Computed values

| formula | symmetry | system | experiment | method | remark | result |
|---|---|---|---|---|---|---|
| BiSb | R3m | (11-20) surface, 11.2 Å film | - | DFT (LDA) | - | ionization potential (IP) 4.7 eV |
| stishovite (SiO2) | P4_2/mnm | (001) face, 4.0 Å film | SiO2 (amorphous): ionisation energy = 9.4 eV | HSE06@PBE | - | ionization potential (IP) 8.4 eV |
| InGaS2 | R3m | isolated sheet, 3 layers | - | PBE+D3(BJ) | doubtful | E_vac − E_CBM 5.1 eV |
| ScSbSe2Te | R3m | sheet, 2 layers | - | DFT (LDA) | doubtful | ionization potential (IP) 6.2 eV |
| NbW3SSe7 | P3m1 | neutral antisite W on the Se sublattice (WSe) (site 7 of 7), 36-atom cell | - | GFN1-xTB (tight binding) | - | density of states N(E) averaged over approximately E_F ± 0.4 eV 0.312 states/eV per atom |
| Cr2O5 | Pmmn | isolated sheet, 1 layer | - | revPBE | doubtful | E_vac − E_CBM 5.8 eV |
| perovskite-type LaRh3B | - | B-site N (NB), 1 in 8 | - | DFT-PBEsol | - | substitutional energy 1.5 eV |
| L12 Ni3Fe | - | (111) face, 4.1 Å film | - | DFT-PBE | - | ⟨d_NN⟩ 2.421 Å; separation of the film's two opposite outermost atomic planes 1.985 Å; shortest interatomic distance d_min 2.421 Å |
| V2MnFe | P4/mmm | - | - | MACE-MPA-0 (machine-learned potential) | - | elastic tensor component C44 91.50 GPa; ν_H 0.304 |
| Bi2O2Te | I4/mmm | (101) face, 11.5 Å film | - | PBE+D4 | - | surface formation energy 0.7 J/m2 |
| WMoSTe2Se | Pmn2_1 | - | - | DFT-HSE06 | - | theoretical band gap 1.0 eV |
| Pb6S5Se | C2/m | - | - | DFT-PBE | - | elastic-constant Debye temperature T_D 222.0 K |
| TiCoSi | Pnma | (010) surface, 5.5 Å film | - | DFT-PBEsol | - | work function φ 4.6 eV |
| MgZrRuIn | P4mm | (110) face, 11.6 Å film | - | DFT-PBEsol | - | work function φ 4.1 eV |
| Lu2Si2O7 | C2/m | (110) surface, 10.6 Å film | - | PW91 | - | E_vac − E_CBM 2.4 eV |
| TaIrTe4 | - | Ta-site Nb (NbTa) in a sheet, 16.7% Nb | - | DFT-HSE06 | doubtful: the k-mesh, or the interpolation on it, may be too coarse | E_vac − E_CBM 4.5 eV |
| InGaPAs | P3m1 | (11-20) surface, 4.1 Å film | - | HSEsol | - | ionization potential (IP) 6.1 eV |
| GeSb2S4 | R3m | neutral S vacancy (VS) (site 1 of 4), 28-atom cell, from the pure elements | - | r2SCAN+rVV10 | doubtful: it includes the strain energy of another functional's geometry | energy of formation 1.8 eV |
| CuPt-ordered InAlP2 | - | - | Al0.5In0.5P (alloy, F-43m): smallest direct gap = 2.69 eV (film, 5 K) | HSEsol | - | theoretical smallest valence-to-conduction band gap at the same k-point 2.402 eV |
| In5GaTe4Se2 | - | sheet | - | PBE+rVV10L | doubtful: it includes the strain energy of another functional's geometry | mixing energy relative to isostructural In5GaSe6 and In5GaTe6 sheets 2.640 meV atom⁻¹ |
| Cs2LaYZn2Te6 | C2/m | - | - | DFT-HSE06 | - | theoretical band gap 2.3 eV |
| InSn | C2/m | (010) face, 11.3 Å film | - | DFT-PBE | - | surface formation energy 0.3 J/m2 |
| WGeSi | Cmcm | Si-site Sn (SnSi), 1 in 12 | - | DFT-PBEsol | - | density of states N(E) averaged over approximately E_F ± 0.4 eV 0.211 states/eV per atom |
| Ti2GeSi3 | C2 | (100) face, 8.4 Å film | - | DFT-PBEsol | - | surface formation energy 1.9 J/m2 |
| In2SeS | Cm | sheet, 1 layer | - | HSE06@PBE | - | E_vac − E_CBM 4.2 eV |
| Mo2S3Se | P3m1 | S-site N (NS) (site 2 of 3), 1 in 12 | - | DFT-PBEsol | doubtful: it includes the strain energy of another functional's geometry | substitutional energy 1.5 eV |
| Pb4SnSe5 | R-3m | (11-20) face, 8.6 Å film | - | DFT-PBEsol | - | surface formation energy 0.4 J/m2 |
| Ga4AlP5 | I-4m2 | - | - | DFT (LDA) | - | hole effective mass m_h* harmonically averaged over directions 0.215 m_0 |
| LiSbSe2 | Cm | (010) face, 5.6 Å film | - | HSE06@PBE | - | theoretical band gap 0.5 eV |
| TiAl4 | Immm | (001) face, 21.1 Å film | - | DFT-PBE | - | ⟨d_NN⟩ 2.779 Å; separation of the film's two opposite outermost atomic planes 19.83 Å; shortest interatomic distance d_min 2.747 Å |
| ZrGeSi4N8 | C2/m | neutral Zr vacancy (VZr), 56-atom cell | - | WC | doubtful: the moment doesn't fit the electron count, so bands are partly filled on this k-mesh | total magnetization of the cell 3.433 μB; highest spin magnetic moment among all atomic sites 0.335 μB |
| Ge3Si3N8 | Pm | Al substituting for Si (site 2 of 3), 1 in 6 | - | DFT-PBEsol | doubtful: the moment doesn't fit the electron count, so bands are partly filled on this k-mesh | total magnetization of the cell 0.619 μB; highest spin magnetic moment among all atomic sites 0.164 μB |